CSi2 in P3m1, (11-20) surface, 4.8 Å film; Tersoff (force field); surface energy σ: 1.59 J/m2
MoN, film with its surfaces parallel to the (11$\bar{2}$0) planes, roughly 9 Å in thickness, outermost Mo sites occupied by Ti; PBE; calculated bandgap energy: 0.00 eV
Na2TiO3 in C2/c; PBEsol; calculated bandgap energy: 3.36 eV
rhombohedral ordered InTe$_{0.5}$Se$_{0.5}$ in R3m, ultrathin sheet, 2-layer; LDA (remark: doubtful); ionization potential (IP): 5.62 eV
TaIrTe4, Nb substituting for Ta in a sheet, 25% Nb; HSE06; E$_{vac}$ − E$_{CBM}$: 4.50 eV
ε-InSe in P$\bar{6}$m2, ultrathin sheet, 3-layer; LDA; E$_{vac}$ − E$_{CBM}$: 5.04 eV [observed: InSe (layered, R3m): electron affinity = 4.45 eV (few layers)]
cubic Ni in Fm$\bar{3}$m, (001) face, 5.2 Å slab; PBE (remark: doubtful: it includes the strain energy of another functional's geometry); surface energy σ: 2.21 J/m2 [observed: Ni (Fm-3m): mean surface energy = 1.94 J/m² (at melting point, in vacuum, zero creep)]
YAlO3 in R-3c; LDA; mean atomic volume: 9.7 Å3/atom [observed: YAlO3 (P63/mmc): volume = 12.34 Å³/atom (diffraction)]